First-principles data

Formula; Space group; Case; Functional; Result; observed
La4Pt; P2/m; -; DFT (r2SCAN); volume per atom 35.9 Å3/atom; -
rock-salt HfN; Fm-3m; +2% biaxial strain in the (111) plane; DFT-PBEsol; "300 K lattice-scattering resistivity in the basal plane 12.31 uOhm cm; e-ph resistivity at room temperature (I ∥ c) 12.16 uOhm cm; EPC constant λ 0.743; electron mean free path at room temperature 5.670 nm"; "unstrained HfN (Fm-3m): resistivity = 33 μΩ cm (295 K, handbook value); unstrained HfN (fcc, Fm-3m): resistivity = 33 μΩ cm"